DFT results

| compound | symmetry | functional | result | experiment |
|---|---|---|---|---|
| BaCu2P2O8 | P-1 | r2SCAN shifted to the HSE06 gap | zero-frequency electronic refractive index 1.77; high-frequency dielectric constant 3.12; optical constant n at 589 nm 1.80; Δn(λ → ∞) 0.118; birefringence at 589 nm 0.141; Abbe no. 31 | - |
| Ag5Au2Ga2 | C2/m | r²SCAN | bare intraband plasma frequency ħω_p 6.96 eV; lowest principal unscreened plasma frequency 5.86 eV; localised surface plasmon Q factor (−ε_1/ε_2) for 633 nm light 1.5; solar absorptance α_s (opaque) 22 %; T_vis of a 10 nm film 35 %; width of the energy range where the principal components of Re ε differ in sign 0.00 eV | - |
| Al2YLa2 | P4/mbm | r²SCAN | resistivity × MFP, worst axis 22.4 ×10⁻¹⁶ Ω m² | - |
| Sn2NiCa2 | Pmmn | r²SCAN | elastic constant C44 28.6 GPa; elastic constant C55 29.4 GPa; elastic constant C66 29.1 GPa | - |
| CuGd2NaS4 | Cmcm | r²SCAN | V/N 22.2 Å³ per atom | - |
| Zr6ON | P-31c | r²SCAN | average interband contribution to Im(ε) in the 800–2500 nm range 35 | - |
| Sr2Mg3Zn2 | C2/m | r²SCAN | bulk modulus K 31 GPa | - |
| Au2Nb2Ta | I4/mmm | r²SCAN | avg. Bader vol. (Ta) 17.7 Å^3; avg. Bader vol. (Nb) 15.5 Å^3; avg. Bader vol. (Au) 19.8 Å^3 | - |
| Zn4FeZr | F-43m | r²SCAN | main component V_zz of the EFG tensor at Zn -0.59 ×10²¹ V/m²; EFG asymmetry parameter η at the Zn site 0.10; magnitude of e²qQ/h at the Zn site 1.75 MHz; maximum zinc nuclear quadrupole resonance (NQR) frequency 0.524 MHz | - |
| Sn2Au2Sb | Cc | r2SCAN+rVV10 | V/N 24.7 Å³ per atom | - |
| Zn3Pt4Hf2 | C2/m | r²SCAN | average interband contribution to Im(ε) in the 800–2500 nm range 31 | - |
| FeMoNb2 | P4/mmm | r²SCAN | reflectance at a wavelength of 450 nm 59 %; reflectance at a wavelength of 550 nm 59 %; reflectance at a wavelength of 633 nm 58 %; reflectance at a wavelength of 650 nm 57 % | - |
| Rh3Na3GeO8 | R-3m | r²SCAN | conduction-band effective mass 0.91 m_e | - |
| Y5Se7 | C2/m | r2SCAN+rVV10 | Y 4d projected DOS at the Fermi level (states/eV per Y atom) 0.27; Se 4p projected DOS at the Fermi level (states/eV per Se atom) 0.023 | - |
| MnBa2TeSe2 | Pnma | r2SCAN+rVV10 | per-atom electron population of the occupied Ba(5p) states 6.0; barium 5p band centre (filled states only, valence band top at zero) -12.85 eV; per-atom electron population of the occupied Mn(3d) states 5.4; manganese 3d band centre (filled states only, valence band top at zero) -2.76 eV; per-atom electron population of the occupied Te(5s) states 1.8; tellurium 5s band centre (filled states only, valence band top at zero) -10.32 eV | - |
| Cd2KSbBr8 | P2/m | r2SCAN+rVV10 | main component V_zz of the EFG tensor at Sb 6.19 ×10²¹ V/m²; EFG asymmetry parameter η at the Sb site 0.05; magnitude of e²qQ/h at the Sb site 81.2 MHz; maximum antimony nuclear quadrupole resonance (NQR) frequency 24.4 MHz | - |
| Bi2ZnTi9 | P4/mmm | r²SCAN | calculated energy gap including spin-orbit interaction 0.00 eV | - |
| TaLiSiO5 | P21/c | r²SCAN | V/N 11.9 Å³ per atom | volume = 11.91 Å³/atom (diffraction) |
| Sr6CdSn(BO3)6 | R-3 | r²SCAN | per-atom electron population of the occupied B(2p) states 1.0; boron 2p band centre (filled states only, valence band top at zero) -4.01 eV; per-atom electron population of the occupied O(2p) states 5.1; oxygen 2p band centre (filled states only, valence band top at zero) -2.35 eV | - |
| C18H16Ge | C2/c | r2SCAN+rVV10 | E_hull 250 meV atom⁻¹; E_coh 5.05 eV per atom; density ρ 1.41 g/cm3 | - |
| In3Pt2PdY2Gd | Amm2 | r²SCAN | main component V_zz of the EFG tensor at Gd 7.73 ×10²¹ V/m²; EFG asymmetry parameter η at the Gd site 0.46; magnitude of e²qQ/h at the Gd site 238 MHz; maximum gadolinium nuclear quadrupole resonance (NQR) frequency 123 MHz; main component V_zz of the EFG tensor at Y 4.16 ×10²¹ V/m²; EFG asymmetry parameter η at the Y site 0.32 | - |
| InZn2AuLa | I-4m2 | r²SCAN | La 5d projected DOS at the Fermi level (states/eV per La atom) 1.68; La 4f projected DOS at the Fermi level (states/eV per La atom) 0.10; Au 5d projected DOS at the Fermi level (states/eV per Au atom) 0.12; Zn 3d projected DOS at the Fermi level (states/eV per Zn atom) 0.016; In 5s projected DOS at the Fermi level (states/eV per In atom) 0.037; In 5p projected DOS at the Fermi level (states/eV per In atom) 0.64 | - |
| C5H11CoNO7S | P21 | HSE06 | calculated band gap E_g 4.76 eV | - |
| LaNiZn2Al | Imm2 | r²SCAN | imaginary part of the dielectric constant due to interband transitions at 3 eV 9.4; imaginary part of the dielectric constant due to interband transitions at 5 eV 6.3 | - |
| PdRhZr4 | Cmmm | r²SCAN | shear modulus 51.9 GPa; modulus of elasticity 138 GPa; ν 0.33; density ρ 8.09 g/cm3; bulk modulus B 135 GPa; universal anisotropy index (5G_V/G_R + K_V/K_R − 6) 0.12 | - |
| CuNiZrSc | F-43m | r²SCAN | density of states at the Fermi energy 0.74 per eV per atom | - |
| SnCu3Se3S | Cm | r²SCAN | imaginary part of the dielectric constant due to interband transitions at 3 eV 4.1; imaginary part of the dielectric constant due to interband transitions at 5 eV 8.3 | - |
| InCeCaCl6 | P-31c | r2SCAN+U | total magnetic moment per atom 0.11 μB per atom | - |
| V2NaKO6 | C2/c | r²SCAN | bulk modulus K 39 GPa | - |
| Pd3RhTi4 | P4/mmm | r²SCAN | Ti 3d projected DOS at the Fermi level (states/eV per Ti atom) 1.20; Rh 4d projected DOS at the Fermi level (states/eV per Rh atom) 0.30; Pd 4d projected DOS at the Fermi level (states/eV per Pd atom) 0.26 | - |
| C30H40CoN6 | P-1 | r2SCAN+rVV10 | avg. Bader vol. (N) 17.3 Å^3; avg. Bader vol. (H) 6.4 Å^3; avg. Bader vol. (Co) 12.6 Å^3; avg. Bader vol. (C) 9.9 Å^3 | - |
| Mo6YbS8 | R-3 | r²SCAN | calculated band gap E_g 0.00 eV | - |